Simulation summary

compound & space group & theory & remark & E$_{f}$ [eV atom⁻¹] & expt. \\
\hline
CaPt3PdB & P6/mmm & r²SCAN+SOC & - & -0.69 & - \\
TaW$_{3}$ & No. 71 & r²SCAN+rVV10+SOC & - & -0.09 & - \\
Hg$_{3}$TeSe$_{2}$ & No. 6 & PET-OMat-S+D3(BJ) (machine-learned potential) & - & -0.12 & - \\
Zn$_{5}$In$_{2}$Te$_{8}$ & No. 119 & DFT-r2SCAN & - & -0.53 & - \\
AgGa4Al3 & C2/m & SevenNet-0 (machine-learned potential) & doubtful: it relaxed to a cell whose proportions differ from the given one's by over 8% & 0.02 & - \\
CsRbMgI4 & I4mm & PET-OMAD-S (machine-learned potential) & - & -1.45 & - \\
La$_{4}$Au$_{2}$Ag$_{3}$ & No. 164 & DFT-HSE06 & doubtful: it includes the strain energy of another functional's geometry & -0.47 & - \\
NaNpCO$_{5}$ & No. 31 & DFT-r2SCAN & doubtful: it includes the strain energy of another functional's geometry & -2.51 & formation enthalpy -1886 kJ/mol (298.15 K, solution calorimetry in 1.00 M HCl) \\
MgHgSe$_{2}$ & No. 31 & PET-OMAD-S (machine-learned potential) & - & -0.70 & - \\
iron tetraphosphide & No. 20 & DFT-r2SCAN & - & -0.33 & - \\
HfAgGe2 & P4/nmm & PET-MAD-S 1.6 (machine-learned potential) & - & -0.29 & - \\
NiCuS$_{4}$ & No. 15 & TM & doubtful: it includes the strain energy of another functional's geometry & -0.13 & - \\
coesite (SiO2) & C2/c & SevenNet-l3i5 (machine-learned potential) & - & -2.76 & formation enthalpy -906.31 kJ/mol (coesite, 298 K) \\
CaAgAs & P-62m & DFT (LDA) & - & -0.87 & - \\
KGeTe3 & P-1 & N12 & doubtful: it includes the strain energy of another functional's geometry & -0.37 & - \\
Cs$_{3}$Ag$_{3}$P$_{2}$ & No. 166 & DFT-r2SCAN & - & -0.41 & - \\